First-principles data

Formula & Space group & Case & Functional & Result & lab value \\
\hline
cobalt nickel silicide (CoNi4Si10) & I4/m & P = 10 GPa & DFT (r2SCAN) & a-axis length 8.319 Å; lattice constant c 5.260 Å; density ρ 5.242 g/cm³; mean distance to the closest neighbouring atom 2.268 Å; shortest Si–neighbor distance in the first coordination shell 2.266 Å; longest Si bond length in the first coordination shell 2.286 Å & - \\
ordered Ge0.75Si0.25 & P-6m2 & - & DFT (PBEsol) & a-axis length 3.960 Å; lattice constant c 13.05 Å; density ρ 4.609 g/cm³; mean distance to the closest neighbouring atom 2.416 Å & - \\
sarcopside-type Ni3P2O8 & - & P = 6 GPa & DFT (PBEsol) & a-axis length 5.660 Å; b lattice parameter 4.605 Å; lattice constant c 9.897 Å; density ρ 4.715 g/cm³; mean distance to the closest neighbouring atom 1.649 Å; shortest P–neighbor distance in the first coordination shell 1.528 Å & Ni3P2O8 (P21/c): a = 5.831, b = 4.698, c = 10.11 Å (powder X-ray Rietveld refinement, on the paper's own axes) \\
monoclinic aluminum niobate & C2/m & +1.2% strain applied along the [100] axis & DFT (PBEsol) & a-axis length 12.30 Å; b lattice parameter 3.750 Å; lattice constant c 6.462 Å; density ρ 4.310 g/cm³; mean distance to the closest neighbouring atom 1.864 Å; shortest Nb–neighbor distance in the first coordination shell 1.795 Å & AlNbO4 (C2/m): a = 12.156, b = 3.735, c = 6.489 Å (X-ray powder diffraction, on the paper's own axes) \\
PbSiN2 & P3m1 & - & PBE+D3(BJ) & a-axis length 3.123 Å; lattice constant c 7.130 Å; density ρ 7.258 g/cm³; mean distance to the closest neighbouring atom 1.889 Å & - \\
copper indium aluminum oxide (Cu2InAlO4) & P-3m1 & - & DFT (PBE) & a-axis length 3.111 Å; lattice constant c 11.67 Å; density ρ 5.654 g/cm³; mean distance to the closest neighbouring atom 1.920 Å; shortest In–neighbor distance in the first coordination shell 2.156 Å; longest In bond length in the first coordination shell 2.156 Å & - \\
HfSnSi2O8 & I-4m2 & -0.5% biaxial strain in the (001) plane & DFT (PBEsol) & a-axis length 6.508 Å; lattice constant c 6.034 Å; density ρ 6.255 g/cm³; mean distance to the closest neighbouring atom 1.710 Å; shortest Hf–neighbor distance in the first coordination shell 2.080 Å; longest Hf bond length in the first coordination shell 2.247 Å & - \\
barium manganese tin oxide (BaMn2SnO6) & P4/mmm & P = 3 GPa & DFT (PBEsol) & a-axis length 3.828 Å; lattice constant c 7.592 Å; density ρ 6.896 g/cm³; mean distance to the closest neighbouring atom 2.049 Å; shortest O–neighbor distance in the first coordination shell 1.862 Å; longest O bond length in the first coordination shell 1.934 Å & - \\